Computed values

Compound  Symmetry  Theory  Remark  Result  experiment
LiCaSb  Pnma  DFT-HSE06  -  calculated minimum direct energy gap 1.22 eV  -
elpasolite Cs2AgSbCl6  -  DFT-HSE06  -  calculated minimum direct energy gap 3.29 eV; density ρ 3.74 g cm⁻³; signed distance to the hull of all other phases (positive above) 2 meV atom⁻¹  -
Li6NBr3  Fm-3m  DFT-HSE06  -  calculated minimum direct energy gap 3.55 eV  -
Rb2HgPdCl6  I4/m  DFT-HSE06  -  calculated minimum direct energy gap 2.68 eV  -
RbAl2F7  P2/m  PBE0  -  calculated minimum direct energy gap 10.07 eV; density ρ 3.04 g cm⁻³; signed distance to the hull of all other phases (positive above) 25 meV atom⁻¹  -
CuNiO2  C2/m  DFT-HSE06  -  calculated minimum direct energy gap 3.69 eV; density ρ 6.66 g cm⁻³  -
KCr5Te6Se2  C2/m  DFT-r2SCAN  -  calculated minimum direct energy gap 0.39 eV  -
LiSO3F  P1  DFT-HSE06  -  calculated minimum direct energy gap 7.66 eV  -
PbW2O7  Fmm2  DFT-r2SCAN  -  calculated minimum direct energy gap 2.07 eV  -
NbReO4Cl4  Cm  HSE06+D3  -  calculated minimum direct energy gap 2.94 eV; density ρ 3.93 g cm⁻³  -
MgCN2  R-3m  DFT-HSE06  -  calculated minimum direct energy gap 5.87 eV; density ρ 2.45 g cm⁻³  -
Cs2S2  Immm  DFT-HSE06  -  calculated minimum direct energy gap 2.95 eV  -
Tm2O3  C2/m  DFT-HSE06  4f levels left out  calculated minimum direct energy gap 6.07 eV  Tm2O3 (Ia-3): band gap 5.48 eV (optical spectra)
Be(NH2)Br  C222_1  DFT-HSE06  -  calculated minimum direct energy gap 6.34 eV  -
RbLiF2  C2/c  DFT-HSE06  -  calculated minimum direct energy gap 8.59 eV  -
La2Zr2O7 pyrochlore  -  DFT-HSE06  -  calculated minimum direct energy gap 5.60 eV  -
Ni2PdBr6  C2/m  r2SCAN+rVV10  -  calculated minimum direct energy gap 1.15 eV  -
Ca2BeP2  Pnma  DFT-HSE06  -  calculated minimum direct energy gap 0.93 eV  -
LiAcTiO4  I-4  DFT-HSE06  -  calculated minimum direct energy gap 6.17 eV; density ρ 5.78 g cm⁻³; signed distance to the hull of all other phases (positive above) 66 meV atom⁻¹  -
Na6OTe2  P-3m1  DFT-r2SCAN  -  calculated minimum direct energy gap 2.06 eV  -
Li4CrN3  Ibca  DFT-HSE06  -  calculated minimum direct energy gap 1.19 eV  -
BaGeO2Te  Ima2  r2SCAN+rVV10  -  calculated minimum direct energy gap 1.71 eV  -
α-MgH2  -  DFT-HSE06  -  calculated minimum direct energy gap 5.78 eV; density ρ 1.45 g cm⁻³; signed distance to the hull of all other phases (positive above) -219 meV atom⁻¹  density 1.4 g/cm³
KLaCrRuO6  F-43m  DFT-r2SCAN  -  calculated minimum direct energy gap 0.85 eV  -